Computed values

Compound	Symmetry	System	Functional	Remark	Result	measured
BeOsSi (0 0 1)	Pnma, #62	-	r2SCAN	-	work function 4.15 eV	-
GeMoSe₅	R3m, #160	-	r2SCAN+rVV10	-	theoretical band gap 0.00 eV	-
ordered GaTe₀.₅Se₀.₅	R3m, #160	-	DD-RSH-CAM with spin-orbit coupling	-	theoretical band gap 1.41 eV	GaTe0.5Se0.5 (alloy, monoclinic, C2/m): band gap = 1.8 eV (nanostructure, photoluminescence)
V₂AlB₂O₈	P2₁/c, #14	-	HSE06	the magnetic order is undecided	largest atomic moment 1.50 μB; magnetisation 0.30 T; lead of parallel spins over the best other order 0.0 meV per magnetic atom	-
Nb₄TiTe₂S₆	Cmce, #64	-	r2SCAN	-	density 5.64 g/cm³; energy above competing phases 41 meV/atom; cohesive energy 5.26 eV/atom; states at Fermi level 0.34 per eV per atom	-
WZnO₃	Fddd, #70	-	HSE06	-	theoretical band gap 1.59 eV	-
CaPbC₂O₆	P-1, #2	-	r2SCAN	-	density 4.60 g/cm³; cohesive energy 5.67 eV/atom	-
Al₆ON₃	P3m1, #156	-	r2SCAN	-	volume 12.8 Å³/atom	-
In₅C₃	P-1, #2	-	r2SCAN	-	density 6.04 g/cm³; cohesive energy 4.34 eV/atom; states at Fermi level 0.28 per eV per atom	-
TiPbO₂	Pca2₁, #29	-	r2SCAN+U+rVV10	-	density 7.52 g/cm³; energy above competing phases 76 meV/atom; states at Fermi level 0.27 per eV per atom	-
TaWCo4B2	P21/m	-	r2SCAN	-	net moment 0.00 μB/atom	-
Cu₂MgCaAs₂	R-3m, #166	-	r2SCAN	-	net moment 0.00 μB/atom	-
TiMn₂O₆	Pnc2, #30	-	r2SCAN+U	-	theoretical least direct gap 1.59 eV	-
Sn₁₃Fe₄Ca₃	Pm-3n, #223	double counting: fixed, bands: pbesol, kelvin: 600	PBEsol+DMFT at 600 K with a fixed double counting, paramagnetic	-	paramagnet's gap by DMFT 0.0 eV; mass enhancement by DMFT 2.21; electronic heat capacity coefficient γ by DMFT, per formula unit 121.0 mJ/(mol K²); paramagnet's largest lasting local moment along one axis by DMFT 1.12 μB; largest instantaneous local moment along one axis by DMFT 1.98 μB	-
GaZnFe	P-3m1, #164	-	r2SCAN	-	largest atomic moment 2.69 μB; magnetisation 0.00 T; size of the spin polarisation at Fermi level 0.00 %; lead of parallel spins over the best other order -130 meV per magnetic atom	-
Na₆K₂RbSb₃	P-3m1, #164	-	HSEsol	-	theoretical least direct gap 1.42 eV; theoretical band gap with spin-orbit coupling 1.23 eV; density 3.23 g/cm³; energy above competing phases 2 meV/atom	-